C10H12F6FeN4O6S2 (P-1): theory against experiment

Volume
- calculated, r2SCAN+rVV10: 11.25 Å³/atom
- measured: 12.27 Å³/atom (173 K, diffraction)